Simulation summary

Task: estimate the r²SCAN result for neodymium iridate (space group Imm2, orthorhombic) (no spin).
Answer: crystallographic density Dx 9.33 g/cm³ and N(EF) 0.394 per eV per atom

Q: What does r²SCAN give for Cs4ZrTiAs4 (space group I222, orthorhombic)?
A: The volume per atom is 39 A^3/atom.

Q: What does r²SCAN give for CoNi2OsIr2Pt4 (space group P4mm)?
A: The crystallographic density Dx is 18.56 g/cm³, the formation energy ΔEcp relative to the most competing phases is 23 meV atom⁻¹, the cohesive energy (E_coh) is 5.99 eV/atom and the N(EF) is 0.85 per eV per atom.

Q: What does r²SCAN give for the BaMgH3Br(010) surface (space group Pnma, orthorhombic)?
A: The E_surf is 0.3 J m⁻².

Task: estimate the r²SCAN result for WMoSi4 (space group P4/mmm).
Answer: bulk modulus B0 227 GPa

Task: estimate the r²SCAN result for TiTa2B6 (space group R-3m, rhombohedral).
Answer: E_f -0.8 eV/atom

Task: estimate the r²SCAN result for Pd2B (space group Pbcn, orthorhombic).
Answer: E_f -0.3 eV/atom

Task: estimate the r²SCAN+rVV10 result for Y2Mn3Te3O18 (space group R32, rhombohedral) (remark: the magnetic order is undecided).
Answer: net magnetic moment μ 0.1 μB per atom

Task: estimate the optB86b-vdW result for niobium(IV) telluride (space group Cmc21, orthorhombic).
Answer: volume per atom 27 A^3/atom
In the lab, NbTe2 (C2/m) shows a volume of 26.20 Å³/atom (diffraction).

Task: estimate the r²SCAN+rVV10 result for PbHg10TcTe4S8 (space group P1, triclinic).
Answer: volume per atom 28 A^3/atom

Q: What does r²SCAN give for CaCo2Pt2 (space group I4/mmm, tetragonal)?
A: The E_f is -0.3 eV/atom.

Q: What does GGA-PBEsol give for NiPt2 (space group P-3m1, trigonal)?
A: The net magnetic moment μ is 0.4 μB per atom.